First-principles data

Hf2Se3S [P-3m1] / HSE06 / theoretical energy band gap: 1.23 eV; vs experimental value: Hf2Se3S (alloy, P-3m1): band gap = 1.35 eV (300 K, optical absorption edge)
MnRuO4 [I41/a] / r²SCAN+U / ρ_calc: 6.12 g/cm3 / energy above the lowest-energy combination of other phases: -5 meV/atom
Li3Mg3GaGe2 [P-62m] / PBE / atomic volume: 17.9 Å³ per atom
Re3OsN [P63mc], compare: mixture / BEEF-vdW / DFT formation energy E_form (BEEF-vdW): 0.003 eV atom⁻¹ / formation energy uncertainty from the BEEF-vdW ensemble: 0.067 eV atom⁻¹ / spread in the energy relative to the mixture of competing phases: 9 meV/atom / fraction of ensemble samples in which its formation from the competing phases is energetically favourable: 1 %